In experiments on Pb3O4 (P42/mbc), the band gap is 2.1 eV (n-type). DFT-HSE06 predicts that Pb3O4 (P4_2/mbc, No. 135) has a calculated largest energy gap near the Fermi level of 2.080 eV and a calculated energy gap between occupied and unoccupied states of 2.080 eV.
Experimentally, undoped SnO2 (rutile, P42/mnm) has a band gap of 3.8 eV (powder, UV-vis-NIR diffuse reflectance). DFT-PBEsol predicts that a tellurium substitutional on tin (Te_Sn) in pyrite-type SnO2 (1 in every 8 substituted) has a calculated largest energy gap near the Fermi level of 1.564 eV and a calculated energy gap between occupied and unoccupied states of 1.564 eV.
DFT-PBEsol gives an antimony substitutional on tellurium (Sb_Te) (6-fold site) in BaZnTe2O7 (Ama2, No. 40) (1 in every 8 substituted) a calculated largest energy gap near the Fermi level of 2.042 eV and a calculated energy gap between occupied and unoccupied states of 0.000 eV.
When CdS0.6Te0.4 (alloy) is measured, the optical gap is 1.54 eV (film, direct allowed transition, Tauc plot). HISS gives neutral antisite cadmium on the tellurium sublattice (Cd_Te) (site 1 of 2) in ordered CdS0.6Te0.4 (Cm, No. 8) (supercell size: 30 atoms) a calculated largest energy gap near the Fermi level of 1.173 eV and a calculated energy gap between occupied and unoccupied states of 1.173 eV.
r²SCANh gives a germanium substitutional on silicon (Ge_Si) (site 1 of 5) in ordered Sn0.1Si0.9 (Cm, No. 8) (1 in every 27 substituted) (remark: doubtful: the k-points may have missed a band edge, or a crossing of bands) a calculated largest energy gap near the Fermi level of 0.845 eV and a calculated energy gap between occupied and unoccupied states of 0.845 eV.
DD-RSH-CAM gives Na2Li2NpO5 (Cm, No. 8) (remark: doubtful) a calculated largest energy gap near the Fermi level of 5.869 eV.
DFT-HSE06 predicts that a gallium substitutional on boron (Ga_B) (next to 2 As and 2 Sb) in B5P2As2Sb (Imm2, No. 44) (1 in every 25 substituted) has a calculated largest energy gap near the Fermi level of 0.847 eV and a calculated energy gap between occupied and unoccupied states of 0.847 eV.
DFT-HSE06 gives neutral antisite silicon on the germanium sublattice (Si_Ge) (site 8 of 9) in SnGe9Si2 (Cm, No. 8) (supercell size: 36 atoms) a calculated largest energy gap near the Fermi level of 0.548 eV and a calculated energy gap between occupied and unoccupied states of 0.548 eV.
DFT-PBEsol predicts that In substituting for Ca in CaHgO2 (P63/mmc) (1 in 8) has a calculated largest energy gap near the Fermi level of 1.732 eV and a calculated energy gap between occupied and unoccupied states of 0.000 eV.
DFT-HSE06 predicts that neutral oxygen at an interstitial site (O_i) in In3Ga2AlSb6 (P2, No. 3) (supercell size: 24 atoms) has a calculated largest energy gap near the Fermi level of 0.695 eV and a calculated energy gap between occupied and unoccupied states of 0.695 eV.
vdW-DF-cx predicts that Ag3P11 (Cm, No. 8) has a calculated largest energy gap near the Fermi level of 0.806 eV and a calculated energy gap between occupied and unoccupied states of 0.806 eV.
evGW0@r²SCAN gives ordered Hf0.75Zr0.25O2 (Pm, No. 6) a calculated largest energy gap near the Fermi level of 4.769 eV and a calculated energy gap between occupied and unoccupied states of 4.769 eV.
DFT-HSE06 predicts that PtN2O2 (R-3m, No. 166) has a calculated largest energy gap near the Fermi level of 3.352 eV and a calculated energy gap between occupied and unoccupied states of 3.352 eV.
As measured, Cu2ZnSiTe4 (I-42m) has a band gap of 1.47 eV (tetragonal). mBEEF predicts that stannite Cu2ZnSiTe4 (I-42m) has a calculated largest energy gap near the Fermi level of 0.578 eV and a calculated energy gap between occupied and unoccupied states of 0.578 eV.
HISS+SOC predicts that a neutral Se-on-Pb antisite in Cs2SrPb2Se4 (C2/m) (27-atom cell) has a calculated largest energy gap near the Fermi level of 1.851 eV and a calculated energy gap between occupied and unoccupied states of 1.851 eV.
DFT (LDA) gives Sn substituting for Ga (site 1 of 3) in Ga3Al5P7As (R3m) (1 in 9) a calculated largest energy gap near the Fermi level of 1.129 eV and a calculated energy gap between occupied and unoccupied states of 0.000 eV.